First-principles data

1. Co2Ag2Cu [No. 160], (11-20) slab, 5.3 Å film: r2SCAN total magnetic moment per atom 0.8 μB/atom
2. La2Ni3Si2 [No. 12]: r2SCAN+rVV10 mean atomic volume 18 Å³/atom [experimental value: La2Ni3Si2 (P21/c): volume = 18.65 Å³/atom (293 K, diffraction)]
3. Li2BaAsP [No. 42]: r2SCAN calculated bandgap energy 0.5 eV
4. LuZrCoNiAl [No. 25]: BEEF-vdW (remark: doubtful: it includes the strain energy of another functional's geometry) E_form -0.5 eV/atom
5. CaAuInGa [No. 12]: HSE06 (remark: doubtful: it includes the strain energy of another functional's geometry) E_form -0.6 eV/atom
6. ZrWCoSi2 [No. 119]: PBEsol a-axis length 3.731 angstrom, cell length c 10.72 angstrom
7. Cr3GaHfSe8 [R3m], neutral Se vacancy (next to 3 Cr), 26-atom cell, from the pure elements: r2SCAN+rVV10 (remark: doubtful: it includes the strain energy of another functional's geometry) formation enthalpy 2.6 eV
8. SrMgAgAl2 [No. 44]: AM05 calculated bandgap energy 0.0 eV
9. Sr2Pd4InGa [No. 15]: LDA D(E) averaged from about 0.4 eV below to about 0.4 eV above E_F 0.369 states/eV per atom
10. Ni4Au2Si7, (001)-oriented film, about 8 Å thick, with Pd for the outermost Ni: HSE06 WF 5.0 eV
11. PtPd8As2 [No. 2], neutral V_Pd (next to 3 As, 8 Pd and 2 Pt), 33-atom cell: r2SCAN average outward relaxation of the first-neighbor shell around the defect -0.014 angstrom, maximum host-atom displacement Δr_max 0.102 angstrom
12. SnGeTe3, In_Ge in a sheet, 1 in 6: SevenNet-l3i5 (machine-learned potential) substitution energy -0.1 eV
13. Cr12PdRh3 [No. 202]: PBEsol mean atomic volume 12 Å³/atom
14. CaNiGe [No. 129], (100) slab, 10.3 Å film: HISS WF 3.3 eV
15. Sr5Si4 [No. 12], (010) slab, 4.8 Å film: HISS calculated bandgap energy 0.0 eV
16. 2H-gallium(II) sulfide, C_Ga, 6.25% C: HSE06+D3(BJ) calculated largest gap near E_F 0.724 eV, calculated occupied-unoccupied gap 0.000 eV [experimental value: undoped GaS (P63/mmc): band gap = 2.53 eV]